Q: What does r2SCAN+rVV10 give for In2Po2Te (Imm2)?
A: The shear modulus is 13 GPa and the Young's modulus is 32 GPa.

Task: estimate the PBE result for Mg2Nb3B4O3 (P-3m1).
Answer: shear modulus 120 GPa and Young's modulus 303 GPa

Task: estimate the PBE result for VMn (Pm-3m).
Answer: shear modulus 122 GPa and Young's modulus 314 GPa

Task: estimate the r²SCAN result for RuRhZnSb (P4/nmm).
Answer: shear modulus 67 GPa and Young's modulus 181 GPa

Q: What does r2SCAN+U give for α-dinickel orthosilicate?
A: The shear modulus is 81 GPa and the Young's modulus is 207 GPa.
Measurements on it find a shear modulus of 80.7 GPa (olivine, single crystal, 298 K, Hill average of single-crystal constants, Brillouin scattering).

Q: What does r2SCAN+rVV10 give for TlHgF2 (P4/nmm)?
A: The shear modulus is 14 GPa and the Young's modulus is 35 GPa.

Q: What does PBE give for CoB (I41/amd)?
A: The shear modulus is 137.2 GPa and the Young's modulus is 357 GPa.

Q: What does r²SCAN give for MgTi2Ag2 (I4/mmm)?
A: The shear modulus is 45 GPa and the Young's modulus is 118 GPa.

Task: estimate the r²SCAN result for Rh3Ge (Pm-3m).
Answer: shear modulus 65 GPa and Young's modulus 179 GPa

Q: What does PBE give for PdCr2O6 (P42/mnm)?
A: The shear modulus is 98 GPa and the Young's modulus is 257 GPa.

Task: estimate the r²SCAN result for UCoNi (Cmcm).
Answer: shear modulus 49 GPa and Young's modulus 131 GPa

Task: estimate the r2SCAN+rVV10 result for chalcopyrite copper indium ditelluride.
Answer: shear modulus 22 GPa and Young's modulus 57 GPa
In the lab, it shows a Young's modulus of 64 GPa (chalcopyrite, ultrasound).

Task: estimate the r2SCAN+rVV10 result for Cs2Ni3S4 (P63/mmc).
Answer: shear modulus 7 GPa and Young's modulus 20 GPa

Task: estimate the r²SCAN result for PbMgTi2O6 (R-3) (ISPIN = 1).
Answer: shear modulus 29 GPa and Young's modulus 71 GPa

Task: estimate the r²SCAN result for Lu3TlN (Pm-3m).
Answer: shear modulus 76 GPa and Young's modulus 184 GPa

Q: What does r2SCAN+rVV10 give for potassium fluoride (Fm-3m) (ISPIN = 1)?
A: The shear modulus is 18.7 GPa and the Young's modulus is 48.1 GPa.
Experiment gives KF (Fm-3m) a shear modulus of 16.4 GPa (single crystal, Voigt-Reuss-Hill average of single-crystal constants) and a Young's modulus of 41 GPa.

Task: estimate the r²SCAN result for WMnP (Pnma).
Answer: shear modulus 110.2 GPa and Young's modulus 284 GPa

Q: What does PBE give for CaNi2Zn3 (P6/mmm)?
A: The shear modulus is 42.7 GPa and the Young's modulus is 110 GPa.

Q: What does PBE give for La3Co2Sn7 (Cmmm)?
A: The shear modulus is 36.9 GPa and the Young's modulus is 95 GPa.

Q: What does r²SCAN give for LiCaN (P4/nmm)?
A: The shear modulus is 48 GPa and the Young's modulus is 122 GPa.

Q: What does r2SCAN+rVV10 give for K2CuZnSb2 (P-6m2)?
A: The shear modulus is 17 GPa and the Young's modulus is 44 GPa.

Q: What does r2SCAN+rVV10 give for Cs2Be2O(P2O7) (C2/m)?
A: The shear modulus is 47 GPa and the Young's modulus is 115 GPa.

Task: estimate the r2SCAN+rVV10 result for zinc-blende cadmium monosulfide (F-43m).
Answer: shear modulus 16 GPa and Young's modulus 44 GPa
Measurements on CdS (P63mc) find a Young's modulus of 45 GPa. Measurements on CdS (hexagonal, P63mc) find a shear modulus of 15 GPa (polycrystal, 293 K).

Q: What does r²SCAN give for Ta3VCoOs3 (R-3m)?
A: The shear modulus is 108 GPa and the Young's modulus is 287 GPa.

Task: estimate the r²SCAN result for Sc2IrPt2Ge2 (Pbam) (ISPIN = 1).
Answer: shear modulus 84 GPa and Young's modulus 217 GPa

Task: estimate the r²SCAN result for Ta2NiH (I4/mcm).
Answer: shear modulus 111 GPa and Young's modulus 288 GPa

Task: estimate the r²SCAN result for PdSn2 (I4/mcm).
Answer: shear modulus 30 GPa and Young's modulus 81 GPa

Q: What does r²SCAN give for FeAsP (Pmn21)?
A: The shear modulus is 145 GPa and the Young's modulus is 337 GPa.

Q: What does r2SCAN+rVV10 give for half-Heusler ScAuSn?
A: The shear modulus is 53 GPa and the Young's modulus is 135 GPa.

Q: What does r2SCAN+rVV10 give for TlAuSe (P63/mmc)?
A: The shear modulus is 15 GPa and the Young's modulus is 40.8 GPa.

Task: estimate the r²SCAN result for LiGdCl4 (I41/a).
Answer: shear modulus 13 GPa and Young's modulus 35 GPa

Q: What does r²SCAN give for CrNiB (Cmcm) (ISPIN = 1)?
A: The shear modulus is 158 GPa and the Young's modulus is 398 GPa.